Computed values

WB4 (tungsten tetraboride) in Immm, orthorhombic | hybrid DFT (HSE06) | mean density of states in a window of roughly ±0.4 eV centred on EF: 0.069 states/eV per atom | G_Hill: 273.5 GPa | aggregate Young's modulus Y (VRH): 634.1 GPa | maximum zone-centre phonon frequency ω_max of the modelled cell: 912.4 cm⁻¹ | ν_VRH: 0.159 | polycrystalline P-wave velocity: 8.699 km/s
Y9In3O2 in P-3m1, trigonal, neutral yttrium vacancy defect (VY) (14-fold site), 28 atoms per supercell, pure elements as reference | mBEEF (remark: doubtful: it includes the strain energy of another functional's geometry) | defect formation enthalpy ΔHf: 0.73 eV
YbZn2As2 in P-3m1, trigonal, neutral arsenic vacancy defect (VAs), calculated in a cell of 30 atoms | DFT (r2SCAN) | average outward movement of the atoms coordinating the defect site: -0.529 Å | maximum displacement of a host atom from its unrelaxed position: 2.203 Å
W2Mo3S4Se6 in Cm, monoclinic, neutral sulfur vacancy defect (VS) (site 1 of 4), calculated in a cell of 30 atoms | HSE06+D3(BJ) | calculated largest Eg near the Fermi energy: 0.952 eV | calculated gap between the highest occupied and lowest unoccupied levels: 0.952 eV
MgNi2In4 in R-3m, rhombohedral, (10-11) surface plane, 11.1-Å-thick slab | DFT (LDA) (remark: doubtful: it includes the strain energy of another functional's geometry) | surface formation energy: 1.00 J/m²
Sn2Pb3HgSe6 in C2/m, monoclinic | BEEF-vdW (remark: doubtful: it includes the strain energy of another functional's geometry) | formation energy per atom: -0.42 eV per atom
NaAsS2 in C2/c, monoclinic, (001) surface plane, 8.2-Å-thick slab | hybrid DFT (HSE06) | electron affinity (EA): 3.56 eV
β-CuCNS in R3m | hybrid DFT (HSE06) | cell parameter a: 3.889 Å | length of lattice vector c: 16.41 Å [experiment: a = 3.857, c = 16.449 Å (3-layer polytype, powder X-ray diffraction)]
AuAl2 (purple plague), thin film exposing the (311) face, approximately 13 Å thick, with Sn on the outermost Al sites | DFT-PBEsol | average nearest-neighbour interatomic distance: 2.582 Å | vertical height h between the lowest and highest atoms: 12.27 Å | distance from a substituted site to the nearest host atom in the film: 2.761 Å
RbK3Au2P2 in Pm, monoclinic, strontium replacing potassium (SrK) (site 2 of 3), 1-in-12 replacement | PET-MAD-S 1.6 (machine-learned potential) | ΔE_sub: -0.45 eV
FeIrPt6 in I4/mmm, tetragonal, (100) surface plane, 9.6-Å-thick slab | DFT-PBEsol | average nearest-neighbour interatomic distance: 2.650 Å | geometric slab thickness excluding atomic radii: 7.648 Å | minimum distance between any two atoms: 2.591 Å
Ti2N in P-31m, (10-11) surface, 12.9 Å film | hybrid DFT (HSE06) | work function φ: 2.87 eV
PdCoGe in P-62m, hexagonal, iron replacing cobalt (FeCo), 1-in-9 replacement | DFT (r2SCAN) (remark: not the ground state; doubtful: the cells may differ in a second way, such as a distortion that only some of them made, so their differences needn't come from the stated change) | mean density of states in a window of roughly ±0.4 eV centred on EF: 0.425 states/eV per atom | degree of spin polarisation around EF: -39.19 % | net spin magnetisation per cell: 12.47 Bohr magnetons
NiAs-type SnCu, vanadium replacing tin, 1-in-16 replacement | DFT (r2SCAN) | ΔE_sub: 1.28 eV
LaScPd6 in P4/mmm, neutral La vacancy, 32-atom cell | r2SCAN+SOC | mean density of states in a window of roughly ±0.4 eV centred on EF: 0.598 states/eV per atom
Y5Pd4Ga in P4/mmm, tetragonal | PET-OMat-S (machine-learned potential) | frequency of the lowest Γ-point optical mode (negative values denote imaginary frequencies): 37.94 cm⁻¹
Sr2Ga3 in Cmcm, (001) surface, 6.5 Å film | hybrid DFT (HSE06) (remark: doubtful: it includes the strain energy of another functional's geometry) | surface formation energy: 0.83 J/m²
Sr2MgAg in P4/mmm, (110) surface, 8.3 Å film | mBEEF (remark: doubtful: it includes the strain energy of another functional's geometry) | surface formation energy: 0.45 J/m²
Pb2SSe in I41/amd, (110) surface, 10.6 Å film | hybrid DFT (HSE06) | IP: 4.65 eV
monoclinic scandium oxyfluoride | DFT (r2SCAN) | minimum distance between any two atoms: 2.073 Å
La2PdSi3 in P6/mmm, hexagonal, neutral palladium vacancy defect (VPd), calculated in a cell of 24 atoms | rMGGAC | mean density of states in a window of roughly ±0.4 eV centred on EF: 0.425 states/eV per atom
Pd2CoNiGe2 in P-4m2, tetragonal | DFT-PBEsol | mean density of states in a window of roughly ±0.4 eV centred on EF: 0.537 states/eV per atom | mixing energy relative to PdNiGe and PdCoGe in the P4/nmm structure: -13.98 meV/atom
InGa3N2As2 in R3m, C substituting for N (next to 3 Ga and 1 In), 1 in 8 | DFT (LDA) (remark: doubtful: it includes the strain energy of another functional's geometry) | ΔE_sub: 1.72 eV
InSnBi in I4mm, (100) surface, 7.2 Å film | SOGGA (remark: doubtful) | mean density of states in a window of roughly ±0.2 eV centred on EF: 0.348 states/eV per atom
SrMg6Au4 in P-6m2, hexagonal, neutral magnesium vacancy defect (VMg) (11-fold site), calculated in a cell of 33 atoms | DFT (r2SCAN) | mean density of states in a window of roughly ±0.4 eV centred on EF: 0.398 states/eV per atom
Hf3GeO8 in P2/m, neutral Hf vacancy (site 1 of 2), 24-atom cell | DFT (r2SCAN) | net spin magnetisation per cell: 4 Bohr magnetons | highest spin moment of any atom: 0.825 Bohr magnetons
NiTe (nickel(II) telluride) in R3m, rhombohedral, nanosheet, 1L | mBEEF (remark: doubtful) | work function φ: 5.01 eV
YbMgGe in Pnma, orthorhombic, (100) surface plane, 14.4-Å-thick slab | DFT (r2SCAN) (remark: 4f levels left out) | electron affinity (EA): 1.99 eV
Ca2MgCu3As4 in P-4m2, Au substituting for Cu (4-fold site), 1 in 12 | AM05 (remark: doubtful: it includes the strain energy of another functional's geometry) | ΔE_sub: -0.26 eV
Ag2MoBr6 in R-3, rhombohedral, nanosheet, N = 2 layers | rVV10 | energy of cleavage: 0.33 J/m²
Pb8SSe3Te4 in R-3m, rhombohedral, neutral hydrogen interstitial (H_i), calculated in a cell of 32 atoms | DFT (r2SCAN) | maximum displacement of a host atom from its unrelaxed position: 0.407 Å
TiMnRuAl in F-43m, cubic, (110) surface plane, 4.2-Å-thick slab | PBEsol+SOC (remark: doubtful) | calculated band gap: 0.00 eV